First-principles data

Crystal; Space group; Case; Theory; Remark; Calculated E_gap [eV]; experiment
VWC2; P-6m2; +4.5% shear strain between [1-100] and [0001]; GGA-PBEsol; -; 0.00; -
cubic perovskite BaCrO3; -; -; SCAN; not the ground state; 0.00; -
cubic perovskite lanthanum aluminum oxide; -; -1.2% biaxial strain in the (111) plane; HSE06@PBE; -; 5.18; unstrained LaAlO3 (perovskite, R-3c): band gap = 5.6 eV
MgZnW2O8; P2; -; GGA-PBE; -; 3.06; -
Tl2ClI; -; isolated sheet, +3% biaxial strain in its plane; HSE06@PBE; -; 3.09; -
TaZr2C2N; P3m1; -; TPSS; -; 0.00; -
In2Ga2SeTe3; Fmm2; +3% biaxial strain in the (100) plane; HSE; -; 1.12; -
InGaP2; P3m1; -; PBE0; -; 2.08; InGaP2 (phase not stated): band gap = 1.83 eV (p-type)
rutile titania; P4_2/mnm; -; r²SCAN; -; 2.32; band gap = 3.1 eV (rutile)
YAlO3; R-3c; +1% biaxial strain in the (0001) plane; HSE06@PBE; -; 6.95; -
CaCuP; P63/mmc; -1.5% uniaxial strain along [0001]; revTPSS; -; 0.00; CaCuP (hexagonal, planar Cu-P sheets, P63/mmc): band gap = 0.9 eV (film, optical transmission and reflection)
cotunnite-type PbBr2; Pnma; -; HSE; -; 4.05; optical gap = 3.97 eV (8 K, polarized reflectance)